Relaxed structures from a DFT study of N on O's site in SnO2 (P42/mnm)

They can include metastable forms and reference structures, such as a clean host or a free molecule. Learned potentials proposed many of the starting structures, and made any amorphous part.

A periodic cell (NO47Sn24, charge -1), relaxed in r2SCAN with forces of up to 0.10 eV/Å left:
72
Lattice="9.5187 0 0 0 9.5187 0 0 0 9.6027" pbc="T T T"
O 3.881 0.934 1.617
O 8.544 0.886 1.625
Sn 2.351 2.347 1.565
Sn 7.143 2.375 1.601
O 0.939 3.879 1.617
O 5.708 3.85 1.603
O 3.85 5.704 1.602
O 8.592 5.686 1.593
Sn 2.375 7.141 1.601
Sn 7.152 7.151 1.593
O 0.888 8.544 1.625
O 5.689 8.592 1.592
Sn 4.77 0.003 3.198
O 1.451 1.448 3.218
O 6.215 1.468 3.21
O 3.293 3.292 3.18
O 8.067 3.309 3.2
Sn 4.75 4.749 3.193
Sn 0.005 4.769 3.198
O 1.469 6.215 3.21
O 6.211 6.211 3.193
O 3.311 8.065 3.2
O 8.056 8.053 3.214
Sn 9.516 9.514 3.201
O 3.842 0.923 4.799
O 8.583 0.914 4.799
Sn 2.38 2.379 4.798
Sn 7.148 2.387 4.799
O 0.925 3.843 4.799
O 5.68 3.836 4.799
O 3.836 5.677 4.8
O 8.591 5.68 4.799
Sn 2.387 7.146 4.799
Sn 7.125 7.124 4.799
O 0.917 8.584 4.799
O 5.682 8.591 4.799
Sn 4.769 0.003 6.399
O 1.448 1.452 6.378
O 6.213 1.469 6.388
O 3.295 3.289 6.416
O 8.069 3.308 6.399
Sn 4.75 4.748 6.405
Sn 0.004 4.769 6.399
O 1.466 6.217 6.388
O 6.21 6.211 6.405
O 3.312 8.063 6.398
O 8.056 8.052 6.384
Sn 9.516 9.514 6.397
O 3.876 0.932 7.981
O 8.54 0.882 7.972
Sn 2.348 2.35 8.033
Sn 7.142 2.374 7.997
O 0.944 3.887 7.979
O 5.709 3.851 7.995
O 3.849 5.702 7.996
O 8.591 5.685 8.005
Sn 2.375 7.14 7.997
Sn 7.152 7.151 8.004
O 0.891 8.546 7.973
O 5.689 8.593 8.004
Sn 0.036 0.035 9.6
Sn 4.748 0.013 9.599
N 1.446 1.459 9.601
O 6.212 1.465 9.6
O 3.344 3.332 9.6
O 8.069 3.297 9.6
Sn 0.015 4.746 9.6
Sn 4.767 4.765 9.6
O 1.463 6.215 9.601
O 6.223 6.222 9.6
O 3.301 8.065 9.601
O 8.082 8.078 9.6

A periodic cell (NO47Sn24, charge +1), relaxed in r2SCAN with forces of up to 0.12 eV/Å left:
72
Lattice="9.5187 0 0 0 9.5187 0 0 0 9.6027" pbc="T T T"
N 1.438 1.444 0
O 6.215 1.455 0
O 3.328 3.321 0
O 8.067 3.304 0.001
Sn 4.772 4.773 0
Sn 9.498 4.783 0.001
O 1.446 6.223 0
O 6.212 6.222 0
O 8.05 8.04 0
O 3.312 8.059 -0.001
Sn 4.78 9.502 -0.001
Sn 9.473 9.473 0
O 3.834 0.923 1.589
O 8.579 0.914 1.606
Sn 2.402 2.411 1.624
Sn 7.133 2.387 1.599
O 0.924 3.848 1.591
O 5.693 3.848 1.603
O 3.84 5.684 1.604
O 8.582 5.682 1.609
Sn 2.389 7.131 1.598
Sn 7.127 7.131 1.609
O 0.925 8.586 1.604
O 5.686 8.593 1.607
Sn 0.007 0.005 3.209
O 1.455 1.463 3.208
O 6.202 1.46 3.195
O 3.316 3.31 3.212
O 8.069 3.294 3.202
Sn 4.769 4.767 3.206
Sn 9.511 4.761 3.206
O 1.452 6.214 3.196
O 6.213 6.224 3.211
O 3.3 8.064 3.2
O 8.071 8.065 3.194
Sn 4.757 9.514 3.205
O 3.836 0.926 4.801
O 8.583 0.917 4.801
Sn 2.378 2.379 4.801
Sn 7.134 2.376 4.801
O 0.933 3.845 4.801
O 5.692 3.839 4.802
O 3.832 5.683 4.801
O 8.589 5.683 4.803
Sn 2.377 7.133 4.802
Sn 7.149 7.151 4.801
O 0.927 8.591 4.802
O 5.691 8.6 4.8
Sn 0.006 0.006 6.394
O 1.455 1.463 6.395
O 6.206 1.459 6.407
O 3.317 3.309 6.391
O 8.072 3.292 6.402
Sn 4.768 4.769 6.397
Sn 9.513 4.758 6.397
O 1.452 6.21 6.408
O 6.213 6.224 6.392
O 3.303 8.06 6.402
O 8.071 8.065 6.409
Sn 4.759 9.512 6.396
O 3.838 0.918 8.012
O 8.58 0.918 7.999
Sn 2.409 2.404 7.979
Sn 7.132 2.389 8.004
O 0.927 3.843 8.014
O 5.692 3.849 7.999
O 3.839 5.684 7.999
O 8.582 5.679 7.994
Sn 2.387 7.133 8.004
Sn 7.128 7.129 7.994
O 0.92 8.585 7.997
O 5.69 8.594 7.995

A periodic cell (NO47Sn24, atomic moments summing to 0.7 μB), relaxed in r2SCAN with forces of up to 0.15 eV/Å left:
72
Lattice="9.5187 0 0 0 9.5187 0 0 0 9.6027" pbc="T T T"
O 3.843 0.918 1.591
O 8.569 0.903 1.605
Sn 2.392 2.391 1.61
Sn 7.137 2.377 1.597
O 0.924 3.845 1.592
O 5.694 3.843 1.599
O 3.842 5.687 1.599
O 8.587 5.679 1.598
Sn 2.38 7.135 1.597
Sn 7.13 7.128 1.603
O 0.913 8.574 1.603
O 5.684 8.588 1.598
Sn 0.003 -0.001 3.197
O 1.456 1.456 3.207
O 6.205 1.46 3.197
O 3.308 3.304 3.203
O 8.066 3.296 3.197
Sn 4.762 4.76 3.198
Sn 9.516 4.757 3.197
O 1.459 6.207 3.197
O 6.214 6.215 3.203
O 3.301 8.061 3.197
O 8.064 8.057 3.195
Sn 4.758 9.514 3.197
O 3.836 0.92 4.796
O 8.588 0.913 4.796
Sn 2.376 2.373 4.797
Sn 7.137 2.374 4.796
O 0.926 3.836 4.796
O 5.686 3.836 4.796
O 3.836 5.681 4.796
O 8.593 5.678 4.796
Sn 2.377 7.135 4.796
Sn 7.145 7.142 4.796
O 0.919 8.588 4.796
O 5.684 8.593 4.795
Sn 0.003 -0.001 6.396
O 1.455 1.456 6.387
O 6.206 1.46 6.395
O 3.308 3.303 6.391
O 8.067 3.294 6.396
Sn 4.763 4.759 6.394
Sn 9.517 4.756 6.395
O 1.459 6.206 6.396
O 6.214 6.215 6.389
O 3.302 8.06 6.395
O 8.063 8.057 6.397
Sn 4.759 9.514 6.394
O 3.844 0.917 8
O 8.57 0.904 7.989
Sn 2.394 2.389 7.984
Sn 7.136 2.377 7.995
O 0.925 3.844 8.001
O 5.694 3.843 7.994
O 3.841 5.686 7.994
O 8.587 5.677 7.994
Sn 2.38 7.134 7.995
Sn 7.132 7.128 7.989
O 0.911 8.572 7.989
O 5.685 8.588 7.994
N 1.437 1.439 9.598
O 6.215 1.456 9.598
O 3.326 3.317 9.598
O 8.077 3.287 9.598
Sn 4.765 4.762 9.598
Sn 9.513 4.768 9.598
O 1.456 6.216 9.597
O 6.214 6.214 9.597
O 8.049 8.041 9.598
O 3.296 8.068 9.597
Sn 4.77 9.51 9.597
Sn 9.482 9.48 9.598

A periodic cell (NO47Sn24, charge +3, atomic moments summing to 1.5 μB), relaxed in r2SCAN with forces of up to 0.33 eV/Å left:
72
Lattice="9.5187 0 0 0 9.5187 0 0 0 9.6027" pbc="T T T"
O 6.204 1.436 0.001
Sn 4.789 4.798 0.011
O 1.444 6.148 0.036
O 6.274 6.178 0.022
O 8.068 7.937 0
O 3.323 8.027 0.004
Sn 9.382 9.407 0.011
N 1.111 1.849 0.133
O 3.281 3.309 0.057
O 0.806 2.83 0.89
O 3.882 0.793 1.6
O 8.533 0.868 1.602
Sn 7.105 2.368 1.598
O 5.576 3.759 1.634
O 8.682 5.589 1.603
O 3.85 5.687 1.615
Sn 2.391 7.142 1.605
Sn 7.164 7.123 1.628
O 5.719 8.557 1.615
O 0.976 8.665 1.567
Sn 2.832 2.397 1.78
O 1.524 1.546 3.13
Sn 0.043 0.039 3.199
O 6.21 1.453 3.211
O 8.119 3.296 3.159
Sn 4.818 4.85 3.24
O 1.448 6.164 3.183
O 6.32 6.205 3.225
O 3.304 8.046 3.208
O 8.147 8.031 3.198
Sn 4.811 9.447 3.239
O 3.273 3.482 3.324
Sn 9.397 4.872 3.335
O 3.82 0.943 4.772
O 8.647 0.961 4.796
Sn 2.341 2.379 4.828
Sn 7.146 2.375 4.807
O 0.888 3.841 4.781
O 5.723 3.86 4.8
O 3.878 5.75 4.82
Sn 2.385 7.149 4.821
Sn 7.167 7.219 4.837
O 0.966 8.644 4.801
O 5.688 8.604 4.843
O 8.563 5.736 4.894
O 3.322 3.361 6.346
Sn 0.026 0.026 6.42
Sn 4.71 0.038 6.41
O 6.193 1.456 6.403
O 8.069 3.292 6.415
Sn 0.01 4.743 6.401
Sn 4.796 4.797 6.396
O 1.446 6.224 6.412
O 6.214 6.25 6.392
O 3.284 8.093 6.427
O 8.08 8.117 6.44
O 1.46 1.51 6.458
Sn 2.485 2.507 7.935
O 8.56 5.721 7.917
O 8.599 0.941 8.043
Sn 7.101 2.378 7.996
O 5.637 3.819 8.012
O 0.934 3.861 8.008
O 3.824 5.663 8.018
Sn 2.382 7.132 8.013
Sn 7.093 7.145 7.976
O 5.675 8.605 7.98
O 3.78 0.943 8.073
O 0.969 8.663 8.066
Sn 9.394 4.848 9.476
O 7.992 3.364 9.599
Sn 4.81 9.445 9.591

A periodic cell (NO47Sn24, charge +2, atomic moments summing to 0.7 μB), relaxed in r2SCAN with forces of up to 0.32 eV/Å left:
72
Lattice="9.5187 0 0 0 9.5187 0 0 0 9.6027" pbc="T T T"
O 6.199 1.445 0.004
N 1.155 1.773 0.013
Sn 4.797 4.795 0.015
O 1.462 6.138 0.04
O 6.266 6.207 0.029
O 3.312 8.041 0.007
O 8.082 8 0.011
Sn 9.439 9.483 0.031
O 3.337 3.314 0.056
O 0.792 2.812 0.852
O 3.86 0.829 1.597
O 8.504 0.855 1.638
Sn 7.121 2.372 1.597
O 5.648 3.812 1.633
O 8.698 5.578 1.591
O 3.856 5.697 1.619
Sn 2.389 7.144 1.607
Sn 7.178 7.139 1.621
O 0.963 8.636 1.601
O 5.713 8.572 1.623
Sn 2.702 2.391 1.729
Sn 0.031 0.034 3.211
O 1.504 1.527 3.167
O 6.194 1.477 3.212
O 8.124 3.295 3.172
Sn 4.812 4.83 3.23
O 1.458 6.156 3.188
O 6.308 6.21 3.216
O 8.142 8.019 3.213
O 3.305 8.05 3.211
Sn 4.794 9.477 3.232
O 3.277 3.441 3.282
Sn 9.4 4.871 3.331
O 3.818 0.941 4.782
O 8.618 0.94 4.806
Sn 2.353 2.394 4.835
Sn 7.143 2.377 4.808
O 0.894 3.857 4.785
O 5.716 3.861 4.803
O 3.868 5.731 4.817
Sn 2.389 7.151 4.82
Sn 7.141 7.21 4.838
O 0.956 8.63 4.806
O 5.681 8.613 4.834
O 8.551 5.736 4.885
Sn 0.022 0.02 6.425
Sn 4.713 0.035 6.416
O 1.458 1.493 6.433
O 6.185 1.463 6.398
O 3.325 3.336 6.383
O 8.064 3.302 6.409
Sn 4.784 4.791 6.406
Sn 9.512 4.768 6.402
O 1.439 6.241 6.404
O 6.214 6.248 6.408
O 3.294 8.081 6.426
O 8.081 8.1 6.433
O 8.581 0.939 8.021
Sn 7.099 2.375 7.994
Sn 2.438 2.462 7.981
O 5.662 3.84 8.01
O 0.964 3.904 7.954
O 3.834 5.679 8.022
O 8.574 5.711 7.965
Sn 2.375 7.131 8.016
Sn 7.121 7.153 7.996
O 5.684 8.604 7.987
O 3.796 0.929 8.062
O 0.961 8.649 8.06
Sn 9.462 4.768 9.495
O 7.987 3.356 9.586
Sn 4.805 9.459 9.596

A periodic cell (NO47Sn24, charge +5), relaxed in r2SCAN with forces of up to 0.30 eV/Å left:
72
Lattice="9.5187 0 0 0 9.5187 0 0 0 9.6027" pbc="T T T"
Sn 4.657 0.011 0.026
Sn 7.709 0.045 0.023
O 6.27 1.483 0.034
O 3.254 3.069 0
O 8.108 3.283 0.021
Sn 4.717 4.643 0.015
Sn 0.045 4.744 0.02
O 6.1 6.167 0.023
O 1.383 6.334 0.044
O 8.224 7.709 0.035
O 3.366 7.972 0.039
O 1.467 0.407 0.543
O 5.964 8.719 1.474
O 3.844 0.881 1.639
O 8.569 0.922 1.602
O 0.988 3.794 1.599
O 5.674 3.863 1.637
O 3.76 5.482 1.609
O 8.553 5.506 1.638
Sn 7.11 6.912 1.647
Sn 2.51 6.997 1.622
Sn 2.428 2.37 1.706
Sn 7.194 2.577 1.699
O 8.148 7.993 3.135
O 3.363 8.066 3.139
Sn 4.858 0.008 3.22
O 1.417 1.371 3.172
O 6.234 1.516 3.194
Sn 0.066 4.764 3.24
O 1.368 6.394 3.17
Sn 9.361 0.087 3.297
O 3.362 3.215 3.254
O 8.176 3.269 3.296
Sn 4.728 4.748 3.264
O 6.132 6.263 3.263
O 3.834 0.827 4.816
Sn 2.39 2.296 4.794
Sn 7.09 2.424 4.834
O 1.054 3.892 4.805
O 5.707 3.905 4.825
O 3.729 5.691 4.806
O 8.621 5.683 4.816
Sn 7.206 7.14 4.833
Sn 2.381 7.248 4.825
O 5.806 8.638 4.819
O 0.908 8.683 4.831
O 8.451 0.892 4.87
O 3.38 3.237 6.334
Sn 4.852 0.002 6.42
Sn 9.432 0.053 6.427
O 1.381 1.481 6.38
O 8.147 3.309 6.355
Sn 0.067 4.768 6.391
Sn 4.713 4.784 6.379
O 6.129 6.27 6.393
O 6.188 1.537 6.459
O 1.374 6.384 6.463
O 3.389 8.042 6.495
O 8.145 7.994 6.522
Sn 2.433 2.414 7.87
Sn 7.177 2.583 7.945
O 3.804 0.854 8.007
O 8.515 0.964 8.046
O 0.995 3.829 8.031
O 5.658 3.871 8
O 3.738 5.52 8.043
O 8.565 5.523 8.01
Sn 7.115 6.92 8.007
Sn 2.455 7.05 8.035
O 5.96 8.726 8.183
O 1.117 8.965 8.249
N 1.398 0.527 8.919

A periodic cell (NO47Sn24, charge +4, atomic moments summing to 0.8 μB), relaxed in r2SCAN with forces of up to 0.69 eV/Å left:
72
Lattice="9.5187 0 0 0 9.5187 0 0 0 9.6027" pbc="T T T"
Sn 4.69 0.006 0.026
Sn 7.794 0.065 0.011
O 6.305 1.46 0.035
O 3.234 3.076 0
O 8.092 3.293 0.02
Sn 0.062 4.732 0.016
Sn 4.667 4.66 0.006
O 6.109 6.141 0.024
O 1.395 6.333 0.047
O 8.213 7.711 0.043
O 3.397 7.975 0.049
O 1.498 0.483 0.599
O 5.955 8.696 1.498
O 3.925 0.912 1.646
O 8.526 0.929 1.646
O 0.976 3.764 1.596
O 5.652 3.854 1.619
O 3.768 5.519 1.617
O 8.565 5.519 1.631
Sn 7.098 6.914 1.644
Sn 2.507 7.028 1.615
Sn 2.381 2.273 1.668
Sn 7.172 2.574 1.7
O 8.148 7.985 3.138
O 3.355 8.084 3.143
Sn 4.877 0.006 3.219
O 1.406 1.354 3.208
O 6.238 1.523 3.211
O 3.322 3.207 3.21
Sn 0.077 4.756 3.229
O 1.382 6.38 3.16
Sn 9.353 0.085 3.321
O 8.153 3.295 3.292
Sn 4.71 4.721 3.253
O 6.143 6.228 3.266
O 3.861 0.84 4.812
Sn 2.409 2.307 4.789
Sn 7.1 2.428 4.837
O 1.047 3.884 4.801
O 5.669 3.884 4.832
O 3.723 5.682 4.793
O 8.64 5.68 4.814
Sn 7.21 7.119 4.833
Sn 2.382 7.239 4.819
O 0.895 8.647 4.832
O 5.817 8.62 4.814
O 8.463 0.893 4.9
O 1.392 1.458 6.34
O 6.186 1.553 6.444
O 3.342 3.24 6.367
O 8.124 3.346 6.36
Sn 0.089 4.764 6.397
Sn 4.672 4.788 6.391
O 6.135 6.24 6.389
Sn 4.879 9.516 6.415
Sn 9.462 0.021 6.462
O 1.391 6.378 6.464
O 8.139 7.975 6.521
O 3.405 8.052 6.461
Sn 2.404 2.325 7.894
Sn 7.152 2.594 7.942
O 3.904 0.877 7.992
O 8.457 0.977 7.991
O 0.986 3.799 8.027
O 5.629 3.874 8.005
O 8.581 5.537 8.013
O 3.724 5.591 8.04
Sn 7.106 6.916 8.012
Sn 2.421 7.152 8.037
O 5.972 8.704 8.171
O 1.092 8.969 8.248
N 1.404 0.617 8.912

A periodic cell (NO47Sn24, charge +3, atomic moments summing to 1.6 μB), relaxed in r2SCAN with forces of up to 0.14 eV/Å left:
72
Lattice="9.5187 0 0 0 9.5187 0 0 0 9.6027" pbc="T T T"
O 1.403 6.29 0.038
O 8.029 7.94 0.004
O 3.337 8.038 0.005
N 1.549 0.373 0.755
O 8.615 0.924 1.553
O 3.879 0.962 1.597
Sn 7.116 2.419 1.591
O 0.933 3.778 1.564
O 5.643 3.809 1.575
O 3.838 5.561 1.596
O 8.567 5.639 1.596
Sn 2.518 7.026 1.593
Sn 7.092 7.069 1.61
O 5.697 8.58 1.597
O 1.274 8.929 1.574
Sn 2.475 2.451 1.717
O 1.404 6.288 3.136
O 8.122 8.077 3.131
O 6.247 1.445 3.186
O 1.42 1.495 3.205
O 8.081 3.274 3.19
Sn 4.805 4.76 3.224
Sn 9.514 4.754 3.195
O 6.219 6.229 3.221
O 3.314 8.062 3.164
Sn 4.794 9.507 3.209
Sn 9.407 0.127 3.271
O 3.345 3.325 3.264
O 0.921 8.652 4.743
O 3.822 0.908 4.784
Sn 2.376 2.371 4.794
Sn 7.098 2.416 4.808
O 0.945 3.858 4.794
O 5.686 3.875 4.811
O 3.811 5.726 4.762
O 8.609 5.708 4.78
Sn 2.354 7.164 4.779
Sn 7.187 7.174 4.792
O 5.714 8.601 4.802
O 8.56 0.971 4.863
O 3.344 3.357 6.305
O 1.49 1.468 6.417
O 6.162 1.49 6.403
O 8.022 3.37 6.381
Sn 4.732 4.847 6.368
Sn 9.514 4.77 6.386
O 6.207 6.231 6.363
O 1.413 6.269 6.404
O 3.256 8.092 6.407
O 8.087 8.073 6.427
Sn 0.041 9.516 6.373
Sn 4.75 9.515 6.392
O 8.607 1.087 7.867
Sn 2.506 2.496 7.861
O 3.779 0.916 8.04
Sn 7.08 2.471 7.959
O 0.935 3.785 8.021
O 5.583 3.83 7.979
O 3.752 5.654 8.011
O 8.592 5.665 7.997
Sn 7.094 7.076 7.964
Sn 2.337 7.178 8.009
O 5.693 8.596 7.988
O 0.859 8.682 8.069
Sn 9.07 0.03 9.423
O 6.317 1.388 9.571
O 3.217 3.202 9.601
O 8.064 3.291 9.584
Sn 4.74 4.741 9.576
Sn 9.508 4.768 9.596
O 6.177 6.189 9.586
Sn 4.798 9.505 9.598

A periodic cell (NO95Sn48, charge -1), relaxed in r2SCAN:
144
Lattice="-9.5187 -9.5187 0 9.5187 -9.5187 0 0 -9.5187 9.6027" pbc="T T T"
N 1.448 -17.582 -0.001
O -1.46 -15.737 -0.001
Sn 0.012 -14.294 0
O -3.308 -12.828 0
O 1.451 -12.811 0
O -6.216 -10.981 0
O -1.452 -10.973 0
O 3.304 -10.967 0
Sn -9.481 -9.483 0
Sn -4.773 -9.509 0
Sn 0 -9.521 0
Sn 4.761 -9.518 0
O -3.291 -8.068 0
O 1.455 -8.065 0
O 6.2 -8.054 0
O -6.175 -6.182 0
O -1.446 -6.217 0
O 3.303 -6.217 0
Sn -4.752 -4.754 0
Sn 0.002 -4.759 0
Sn 4.759 -4.762 0
O -3.294 -3.296 0
O 1.465 -3.32 0
O -1.44 -1.442 0
O -0.981 -18.154 1.632
Sn -2.378 -16.667 1.603
Sn 2.35 -16.688 1.565
O -3.836 -15.207 1.602
O 0.938 -15.151 1.623
O -5.687 -13.357 1.602
O -0.933 -13.35 1.594
O 3.849 -13.333 1.604
Sn -7.146 -11.898 1.603
Sn -2.38 -11.901 1.599
Sn 2.382 -11.899 1.601
Sn 7.153 -11.886 1.599
O -8.632 -10.499 1.631
O -3.828 -10.453 1.595
O 0.928 -10.442 1.6
O 5.684 -10.44 1.602
O -5.635 -8.585 1.622
O -0.921 -8.593 1.6
O 3.833 -8.594 1.6
Sn -2.379 -7.139 1.601
Sn 2.379 -7.142 1.604
O -3.812 -5.671 1.604
O 0.927 -5.687 1.6
O -0.92 -3.836 1.602
O -1.461 -20.5 3.217
Sn -0.003 -19.042 3.204
O -3.319 -17.571 3.209
O 1.447 -17.592 3.223
O -6.215 -15.736 3.205
O -1.459 -15.727 3.202
O 3.296 -15.743 3.181
Sn -4.762 -14.282 3.203
Sn -0.003 -14.267 3.201
Sn 4.752 -14.287 3.194
O -8.052 -12.839 3.209
O -3.308 -12.828 3.2
O 1.453 -12.809 3.205
O 6.213 -12.826 3.195
O -6.207 -10.98 3.202
O -1.457 -10.978 3.202
O 3.306 -10.968 3.201
Sn -4.747 -9.523 3.2
Sn 0 -9.521 3.201
Sn 4.759 -9.515 3.203
O -3.289 -8.067 3.205
O 1.455 -8.065 3.202
O -1.447 -6.215 3.201
Sn 0.005 -4.762 3.203
O 0.922 -19.969 4.808
O -5.681 -18.115 4.803
O -0.93 -18.117 4.808
O 3.838 -18.115 4.8
Sn -7.139 -16.659 4.814
Sn -2.375 -16.656 4.801
Sn 2.38 -16.66 4.789
O -8.593 -15.2 4.803
O -3.835 -15.204 4.804
O 0.925 -15.201 4.8
O 5.683 -15.204 4.798
O -5.684 -13.357 4.805
O -0.928 -13.355 4.803
O 3.835 -13.357 4.798
O 8.591 -13.355 4.799
Sn -7.135 -11.895 4.801
Sn -2.388 -11.908 4.802
Sn 2.384 -11.896 4.801
Sn 7.131 -11.908 4.801
O 0.922 -10.45 4.795
O -3.835 -10.448 4.803
O 5.684 -10.448 4.799
O -0.931 -8.599 4.794
Sn -2.375 -7.137 4.801
Sn -0.002 -23.786 6.402
O 1.453 -22.327 6.397
O -1.457 -20.497 6.4
O 3.306 -20.487 6.402
Sn -4.747 -19.042 6.402
Sn -0.001 -19.04 6.402
Sn 4.759 -19.034 6.399
O -3.289 -17.586 6.397
O 1.455 -17.584 6.401
O 6.2 -17.572 6.393
O -6.222 -15.744 6.421
O -1.447 -15.734 6.402
O 3.303 -15.736 6.397
O 8.061 -15.728 6.401
Sn -4.766 -14.287 6.408
Sn 0.005 -14.28 6.4
Sn 4.757 -14.282 6.399
O -3.306 -12.826 6.408
O 1.467 -12.839 6.393
O 6.211 -12.829 6.402
O -1.461 -10.982 6.386
O 3.313 -10.98 6.4
Sn -0.003 -9.523 6.399
O 1.446 -8.072 6.38
O 0.939 -24.669 7.979
O -0.933 -22.868 8.008
O 3.849 -22.852 7.998
Sn -2.38 -21.42 8.004
Sn 2.382 -21.418 8.002
O -3.828 -19.972 8.008
O 0.928 -19.961 8.002
O 5.684 -19.959 8
O 8.538 -18.154 7.971
O -5.634 -18.104 7.98
O -0.921 -18.112 8.002
O 3.833 -18.113 8.002
Sn -7.168 -16.689 8.037
Sn -2.378 -16.657 8.002
Sn 2.379 -16.66 7.999
Sn 7.141 -16.667 7.999
O -3.812 -15.19 7.998
O 0.926 -15.206 8.002
O 5.682 -15.207 8.001
O -0.92 -13.355 8
O 3.832 -13.357 8.001
Sn -2.365 -11.886 8.003
Sn 2.373 -11.898 7.999
O 0.888 -10.499 7.971

A periodic cell (NO95Sn48, charge +1), relaxed in r2SCAN:
144
Lattice="-9.5187 -9.5187 0 9.5187 -9.5187 0 0 -9.5187 9.6027" pbc="T T T"
N 1.437 -17.594 0
O -1.447 -15.732 -0.001
Sn -4.757 -14.276 0
Sn -0.012 -14.258 0
O -3.302 -12.82 0
O 1.454 -12.82 0
O -6.21 -10.97 0
O -1.453 -10.973 0
O 3.31 -10.975 0
Sn -4.739 -9.53 0.001
Sn 0.002 -9.516 0.001
Sn 4.761 -9.518 -0.001
O -3.304 -8.062 0
O 1.456 -8.061 0
O 6.221 -8.064 0
O -6.195 -6.198 0
O -1.455 -6.21 0
O 3.309 -6.211 0
Sn 0.001 -4.757 0
Sn -4.749 -4.749 0
O -3.304 -3.302 0
O 1.452 -3.296 0.001
O -1.469 -1.471 0
Sn -0.044 -0.043 -0.001
O -0.935 -18.117 1.606
Sn -2.385 -16.648 1.599
Sn 2.404 -16.636 1.624
O -3.831 -15.196 1.6
O 0.927 -15.197 1.591
O -5.679 -13.351 1.6
O -0.927 -13.353 1.606
O 3.837 -13.351 1.604
Sn -7.129 -11.903 1.601
Sn -2.376 -11.895 1.601
Sn 2.383 -11.895 1.6
Sn 7.131 -11.907 1.609
O -8.595 -10.449 1.605
O -3.832 -10.444 1.606
O 0.928 -10.443 1.599
O 5.688 -10.443 1.6
O -5.682 -8.597 1.592
O -0.926 -8.593 1.599
O 3.839 -8.592 1.599
Sn -2.376 -7.136 1.601
Sn 2.383 -7.136 1.597
O -3.83 -5.679 1.604
O 0.928 -5.679 1.599
O -0.926 -3.832 1.6
O -1.448 -20.487 3.197
Sn 0.008 -19.03 3.21
O -3.302 -17.58 3.2
O 1.459 -17.575 3.215
O -6.21 -15.731 3.197
O -1.448 -15.736 3.199
O 3.312 -15.727 3.212
Sn -4.756 -14.274 3.201
Sn -0.003 -14.275 3.207
Sn 4.767 -14.271 3.204
O -8.062 -12.82 3.2
O -3.301 -12.819 3.202
O 1.456 -12.826 3.197
O 6.217 -12.819 3.209
O -6.215 -10.969 3.2
O -1.45 -10.972 3.199
O 3.307 -10.973 3.202
Sn -4.756 -9.521 3.208
Sn 0.002 -9.515 3.196
Sn 4.761 -9.517 3.198
O -3.309 -8.061 3.198
O 1.456 -8.062 3.194
O -1.452 -6.213 3.202
Sn 0.001 -4.758 3.198
Sn -2.372 -21.411 4.804
O -3.83 -19.959 4.798
O 0.927 -19.961 4.805
O -5.68 -18.109 4.801
O -0.926 -18.111 4.806
O 3.836 -18.111 4.803
Sn -2.379 -16.656 4.803
Sn 2.381 -16.657 4.814
O -8.589 -15.197 4.8
O -3.831 -15.201 4.8
O 0.929 -15.198 4.803
O 5.688 -15.2 4.802
O -5.683 -13.352 4.801
O -0.923 -13.35 4.804
O 3.836 -13.35 4.802
O 8.595 -13.35 4.798
Sn -7.137 -11.898 4.802
Sn -2.373 -11.89 4.799
Sn 2.381 -11.898 4.8
O -3.831 -10.441 4.805
O 0.928 -10.442 4.797
O -0.925 -8.594 4.798
Sn -2.379 -7.138 4.8
Sn 2.38 -7.138 4.789
Sn -0.003 -23.794 6.395
O 1.455 -22.344 6.405
O -1.451 -20.489 6.404
O 3.307 -20.492 6.401
Sn -4.756 -19.041 6.396
Sn 0.003 -19.035 6.407
Sn 4.761 -19.035 6.404
O -3.309 -17.581 6.405
O 1.455 -17.58 6.409
O 6.215 -17.578 6.402
O -6.206 -15.727 6.39
O -1.454 -15.731 6.401
O 3.308 -15.73 6.406
O 8.07 -15.735 6.402
Sn -4.752 -14.27 6.399
Sn 0.002 -14.276 6.405
Sn 4.763 -14.275 6.401
O -3.302 -12.82 6.394
O 1.457 -12.819 6.403
O 6.218 -12.818 6.401
O -1.448 -10.97 6.406
O 3.304 -10.969 6.403
Sn 0.006 -9.512 6.393
O 1.459 -8.057 6.387
O 0.925 -24.717 8.011
O -0.927 -22.871 7.997
O 3.837 -22.869 7.999
Sn -2.376 -21.414 8.002
Sn 2.383 -21.413 8.002
O -3.833 -19.962 7.997
O 0.927 -19.961 8.004
O 5.688 -19.962 8.003
O -5.684 -18.114 8.011
O -0.926 -18.111 8.004
O 3.837 -18.111 8.004
O 8.584 -18.119 7.997
Sn -2.376 -16.654 8.003
Sn 2.383 -16.655 8.006
Sn -7.117 -16.634 7.979
Sn 7.135 -16.65 8.001
O -3.831 -15.199 7.998
O 0.928 -15.198 8.004
O 5.688 -15.196 8.003
O -0.926 -13.351 8.003
O 3.84 -13.351 8.002
Sn -2.388 -11.906 7.993
Sn 2.389 -11.903 8.003
O 0.924 -10.45 7.998
